DFT results

## Sr-Pd-Ag compound Sr2PdAg (P21/m, monoclinic)
HSE03 results
density of states within about 0.4 eV of the Fermi energy: 0.432 states/eV per atom

## Zn-Ga-Al compound Zn2Ga3Al6 (R-3m, rhombohedral), neutral Ga-on-Zn antisite defect, 44-atom supercell, elemental reference states
GGA-PBEsol results
defect formation energy: -0.01 eV

## Sn3AsTe2 (I4/mmm, tetragonal)
DFT-LDA results
B0: 53 GPa

## Ti-Mo compound Ti4Mo3 (R-3m, rhombohedral), (10-11) surface plane, 11.3 Å thick film
EAM (force field) results
specific surface energy: 1.89 J/m2

## yttrium cadmium germanide (Y2CdGe2) (P4/mbm, tetragonal), Zn-for-Cd substitution, 1 of 6 replaced
HSEsol results
density of states within about 0.4 eV of the Fermi energy: 0.237 states/eV per atom

## Cr2AsPS8 (Cm, monoclinic)
r2SCAN+rVV10 results
magnetization M: 0.50 Bohr magnetons per atom

## beta-zinc molybdenum oxide, P-for-Zn substitution, 1 of 4 replaced
r2SCAN+rVV10 results
net spin magnetisation per cell: 3 μB
maximum local spin moment: 1.097 μB

## Ti4AlSiN2 (P-6m2), neutral N-on-Si antisite, 32-atom cell
r2SCAN+D3(BJ)-ATM results
density of states within about 0.4 eV of the Fermi energy: 0.414 states/eV per atom

## SrCu2SiS4 (I-42m), (100) surface, 12.3 Å film
HSE06 hybrid DFT results
CBM depth below vacuum: 2.99 eV

## cubic rubidium trichloromanganate, neutral Cl vacancy defect, 40-atom supercell
r2SCAN meta-GGA results
remark: doubtful
maximum local spin moment: 4.407 μB

## titanium iron silicide (TiFe2Si) (Fm-3m, cubic), (110) surface plane, 9.9 Å thick film
r2SCAN+rVV10 results
specific surface energy: 3.34 J/m2

## Yb-Pd compound Yb3Pd4 (R-3, rhombohedral), neutral Pd vacancy defect (site 1 of 3), 28-atom supercell, Pd-rich conditions
GGA-PBEsol results
defect formation energy: 1.14 eV

## MgCd2Hg2S5 (Imm2), (100) surface, 6.2 Å film
r2SCAN meta-GGA results
CBM depth below vacuum: 4.29 eV

## Zr-Ag-In compound Zr5AgIn4 (P4/mmm, tetragonal), Hg-for-In substitution (site 1 of 2), 1 of 16 replaced
SevenNet-0 (machine-learned potential) results
substitution energy: 0.30 eV

## MnP-type PdSi (Pnma), (110) surface, 7.3 Å film
HSE06 hybrid DFT results
remark: doubtful: it includes the strain energy of another functional's geometry
specific surface energy: 1.38 J/m2

## RhNi5In3Sn3 (Pmm2)
r2SCAN meta-GGA results
density of states within about 0.4 eV of the Fermi energy: 0.470 states/eV per atom

## Sn2TiO4 (P42/mbc), Hf substituting for Sn, 1 in 8
DFT-LDA results
remark: doubtful: the moment doesn't fit the electron count, so bands are partly filled on this k-mesh
computed maximum gap around the Fermi energy: 1.017 eV
computed ε(lowest unoccupied) − ε(highest occupied): 0.000 eV
experiment: Sn2TiO4 (P42/mbc): optical gap 1.5 eV (roughly, the onset of the photovoltage, at an unstated temperature, by surface photovoltage spectroscopy, on a powder)

## γ-trititanium pentaoxide, Al-for-O substitution (site 1 of 3), 1 of 20 replaced
PBEsol+DMFT results
maximum dynamically screened moment of a d shell in the paramagnetic state: 0.658 μB
max. instantaneous d moment: 1.575 μB

## Ca2MnSbO6 (C2/m, monoclinic)
TASK results
remark: not the ground state
maximum local spin moment: 3.845 μB

## plutonium germanide (PuGe3) (Pm-3m, cubic)
PBEsol+SOC results
remark: not the ground state
magnetization M: 1.00 Bohr magnetons per atom

## Mg2CdHgZn2Te6 (C2, monoclinic)
PET-OMat-S (machine-learned potential) results
B0: 37 GPa

## titanium rhodium arsenide (TiRhAs), slab cut parallel to the (110) plane, thickness t ≈ 8 Å (ordered-cell indices), Bi substitution at the outermost As sites
GGA-PBEsol results
mean nearest-neighbour distance: 2.501 Å
thickness d from the bottommost to the topmost atom: 7.290 Å
separation between a replacement atom and the closest atom in the rest of the thin film: 2.776 Å

## Ir2Al3 (P-3m1), neutral Ir vacancy, 45-atom cell, Al-rich
optB88-vdW results
remark: doubtful: it includes the strain energy of another functional's geometry
defect formation energy: -0.45 eV

## Pt2NiAgAl6 (P3m1)
GGA-PBEsol results
elastic tensor component C33: 269.2 GPa
elastic tensor component C44: 77.54 GPa
ν_VRH: 0.272
polycrystalline P-wave velocity: 5.628 km s⁻¹
transverse wave speed cT in a polycrystalline solid: 3.150 km s⁻¹
Debye temperature (elastic): 417.7 K

## Y-Pd-Cu compound Y2Pd2Cu3 (C2/m, monoclinic), (100) surface plane, 4.4 Å thick film
r2SCAN meta-GGA results
work function Φ: 3.18 eV

## Rh4Ni5, (100) film, about 8 Å thick ({110} on the underlying cubic axes), with Pt for the outermost Ni
GGA-PBEsol results
mean nearest-neighbour distance: 2.520 Å
thickness d from the bottommost to the topmost atom: 6.372 Å
separation between a replacement atom and the closest atom in the rest of the thin film: 2.525 Å

## SrCuCo2F8 (Cmmm), (010) surface, 10.8 Å film
GGA-PBEsol results
remark: doubtful: the cell isn't fully relaxed
maximum local spin moment: 2.762 μB

## potassium magnesium antimonide (KMg4Sb3) (P4/mmm, tetragonal), neutral K vacancy defect, 32-atom supercell
r2SCAN+D3(BJ) results
computed maximum gap around the Fermi energy: 1.058 eV
computed ε(lowest unoccupied) − ε(highest occupied): 0.000 eV

## Sr-Pt-Zn-In compound SrPt2ZnIn (I-4m2, tetragonal), Cu-for-Zn substitution, 1 of 5 replaced
r2SCAN meta-GGA results
density of states within about 0.4 eV of the Fermi energy: 0.408 states/eV per atom

## CoAl2Si2 (C2/m), (010) surface, 5.5 Å film
HISS results
remark: doubtful: it includes the strain energy of another functional's geometry
specific surface energy: 1.61 J/m2

## La2AsTe(110) (P4/mmm, tetragonal), 9.4 Å thick film
r2SCAN+SOC results
specific surface energy: 0.49 J/m2

## Sr2CoPdN (P4/mmm), K substituting for Sr, 1 in 12
r2SCAN meta-GGA results
substitution energy: 1.78 eV